First-principles data

crystal	space group	case	expt.	method	remark	result
trigonal K2ThBr6	P-31m, trigonal	-	-	PET-OMat-S+D3(BJ) (machine-learned potential)	without LO-TO splitting	maximum zone-center phonon frequency (no LO-TO splitting) 175 cm⁻¹
LaCuAuGe2	F222	-	-	r²SCAN	-	cell volume per atom 19.5 Å3/atom
In$_2$GaAlSb$_4$	Cm	-	-	PET-OMAD-S (machine-learned potential)	-	elastic-constant Debye temperature T$_D$ 221.3 K
YIn$_2$AlN$_4$	Cmmm	-	-	HSE	-	density 7.011 g/cc; mean nearest-neighbour distance 2.198 Å; a-axis lattice constant 6.464 Å; lattice constant b 9.026 Å; cell parameter along the c axis 3.260 Å; average distance from the Y site to its 6 nearest neighbors 2.399 Å
TaO	R$\bar{3}$m	-	TaO (Fm-3m): volume 10.81 Å³/atom (diffraction)	GGA-PBEsol	-	cell volume per atom 10.8 Å3/atom
HfZr$_5$Ga$_3$N$_3$	Cm	-	-	GGA-PBEsol	-	incompressibility 156 GPa
NaCl-type BaSe	-	-	band gap 3.7 eV	GLLB-SC	-	theoretical band gap 4.08 eV
BaAg$_2$SiSe$_4$	I$\bar{4}$2m	+1.5% biaxial strain parallel to (001), zero out-of-plane strain	-	GGA-PBEsol	without LO-TO splitting	maximum zone-center phonon frequency (no LO-TO splitting) 393 cm⁻¹
LaRuIrGa$_2$	I$\bar{4}$m2	-	-	r²SCAN+SOC	-	formation enthalpy -0.67 eV per atom
rhombohedral Zn4SSeTe2	R3m	-	-	PET-OMat-S (machine-learned potential)	-	formation enthalpy -0.57 eV per atom
MnFe$_2$Ga$_3$	Cmmm	-	-	PET-OMat-S (machine-learned potential)	-	incompressibility 98 GPa
Ca$_2$SnSe$_2$S	Imm2	-	-	MACE-MPA-0 (machine-learned potential)	-	formation enthalpy -1.49 eV per atom
SbScF$_6$	R$\bar{3}$	-	-	GGA-PBEsol	-	cell volume per atom 18.2 Å3/atom
Pb$_2$CdSSe$_2$	Imm2	-	-	HSE	-	theoretical minimum direct band gap 1.634 eV
SrIrCuZn	R3m	-0.5% [1$\bar{1}$00] uniaxial strain	-	r²SCAN	-	theoretical band gap 0.00 eV
Ga$_3$AlN$_4$	I$\bar{4}$2m	-3% [001] uniaxial strain	-	GGA-PBEsol	-	cell volume per atom 11.1 Å3/atom